Simulation summary

crystal  space group  system  functional  volume per atom [A^3/atom]  expt.
Ti2Pt2SiGe  P-4m2  -  PBE  18  -
γ-TaNO  -  uniaxial strain ε = -1.6% along [100]  PBEsol  13  unstrained TaNO (C2/m): volume 13.51 Å³/atom (diffraction)
trigonal TaTiN2  P3m1, trigonal  biaxially strained by +0.8% in the (0001) plane  r2SCAN  13  -
Pb4SnSe5  R-3m  -1% biaxial strain in the (0001) plane  PBEsol  28  -